Simulation summary

1. BeWN2 (P63mc): HSE06 volume 8.8 Å³ per atom
2. ordered Hf$_{0.5}$Ti$_{0.5}$V$_2$ (R3m, rhombohedral): r²SCAN volume 15.9 Å³ per atom
3. PdZnAs (F$\bar{4}$3m, cubic): r²SCAN volume 17.4 Å³ per atom
4. Pd$_6$Ag$_5$Zn (P2/m, monoclinic): r²SCAN volume 15.7 Å³ per atom
5. Ga$_4$Bi$_3$As (I$\bar{4}$2m, tetragonal): r²SCAN volume 29.4 Å³ per atom
6. CaSc$_3$O$_2$N$_2$ (Cmmm, orthorhombic): r²SCAN volume 11.7 Å³ per atom
7. TlF-I (P4/nmm, tetragonal): rev-vdW-DF2 volume 21.9 Å³ per atom [lab value: volume 21.91 Å³/atom (diffraction)]
8. rutile HfO2 (P42/mnm): HSE06 volume 12.6 Å³ per atom [lab value: HfO2 (P21/c): volume 11.53 Å³/atom (diffraction)]
9. ordered ZnTe$_{0.5}$S$_{0.5}$ (I$\bar{4}$2d, tetragonal): r²SCAN volume 23.7 Å³ per atom
10. LaScGe (P4/nmm, tetragonal): r²SCAN volume 26.0 Å³ per atom
11. Ca$_3$Sc$_4$O$_8$ (C2/m, monoclinic): r²SCAN volume 12.1 Å³ per atom
12. MgSb2Te4 (R-3m): vdW-DF-cx volume 30.5 Å³ per atom
13. FePt$_3$Be$_2$ (P4/mmm, tetragonal): r²SCAN volume 12.2 Å³ per atom
14. W$_6$Mo$_4$Tc$_3$Al (P4/mmm, tetragonal): PBEsol volume 15.1 Å³ per atom
15. Ba$_2$SiSb$_4$ (C2/m, monoclinic): r²SCAN volume 35.2 Å³ per atom
16. Lu$_6$TcO$_{12}$ (R$\bar{3}$, rhombohedral): r²SCAN volume 12.8 Å³ per atom